Simulation summary

When rhombohedral CCr2N (No. 166) (spin-unpolarized) is calculated with GGA-PBEsol, the calculated bandgap energy is 0.00 eV.

When AlTaC2 (P4/mmm) is calculated with MACE-MPA-0 (machine-learned potential) (remark: without LO-TO splitting), the highest Γ-point phonon frequency is 462 cm⁻¹.

When zeta′-Au5Sn (+1.6% isotropic strain within the (10-10) plane) is calculated with MACE-MPA-0 (machine-learned potential), the energy difference ΔE with respect to the unstrained lattice is 1.712 meV/atom and the ⟨σ∥⟩ (tension positive) is 0.974 GPa.

We ran GGA-PBEsol on WMoSiN (Pmm2) (+3% uniaxial strain along [010]) and found that its density of states within about 0.2 eV of the Fermi energy is 0.390 states/eV per atom, its Fermi-surface average of vF is 3.926 10⁵ m/s, its energy difference ΔE with respect to the unstrained lattice is 8.543 meV/atom and its uniaxial tensile stress (negative in compression) is 7.756 GPa.

When tetragonal As2Ni2Sr (No. 139) is calculated with PET-MAD-S 1.6 (machine-learned potential) (remark: without LO-TO splitting), the highest Γ-point phonon frequency is 240 cm⁻¹.

When Fe8Co7Ni (P4/mmm) (+1% biaxial strain in the (001) plane) is calculated with GGA-PBE, the volume per atom is 11.6 Å3/atom.

When rhombohedral BInN2 (No. 160) is calculated with PW91, the volume per atom is 10.9 Å3/atom.

When pyrophanite (MnTiO3) (R-3) is calculated with GGA-PBEsol (remark: not the ground state), the maximum local spin moment is 4.297 μB. When MnTiO3 (R-3) is measured, the ordered moment is 4.55 μB (powder, for Mn, 4.2 K, neutron diffraction).